DFT results

According to r2SCAN, RbScO2 (P63/mmc) has a volume of 15 A^3/atom. Measurements on it find a volume of 14.63 Å³/atom (diffraction). According to HSE06, LaCuSe2 (P21/c) has a computed min. direct gap of 1.69 eV. At the r²SCANh level, Sr₁₆MgGe₁₄ReO₄₈ (Fm-3m, cubic) (remark: the magnetic order is undecided) shows a highest magnetic moment on any atom of 0.43 Bohr magnetons and a volume magnetization μ_0M of 0.01 T. At the r2SCAN level, double perovskite La₂MgSnO₆ shows a net magnetization of 0.0 μB per atom. At the r2SCAN level, PrPd3O4 (Pm-3n) shows a mass per unit volume of 8.51 g/cc, a formation energy with respect to competing phases of 36 meV atom⁻¹ and an electronic density of states at the Fermi level N(E_F) of 0.40 per eV per atom. At the r²SCAN, Reuss's bound at 300 K level, ZrNbC₂ (R-3m, rhombohedral) shows a B_R (300 K, r2SCAN) of 262.2 GPa. At the r2SCAN level, Mg₂Pt₆B (P4/mmm, tetragonal) shows a net magnetization of 0.0 μB per atom. According to r2SCAN, stannite copper magnesium tin sulfide has a shear modulus of 26 GPa and an elastic modulus of 71 GPa. According to RPBE, the (100) surface of ThNi2Ge2 (I4/mmm) (slab: large) has a CH₃ adsorption energy (RPBE) of 0.38 eV. At the HSE06 level, BaSm₂O₄ (Pnma, orthorhombic) (remark: 4f levels left out) shows a computed bandgap energy of 4.6 eV. At the HSE06 level, Ba₆Mg₇F₂₆ (Immm, orthorhombic) shows a computed bandgap energy of 9.3 eV. At the r²SCAN+rVV10 level, ScHf₅N₅ (C2/m, monoclinic) shows a net magnetization of 0.0 μB per atom.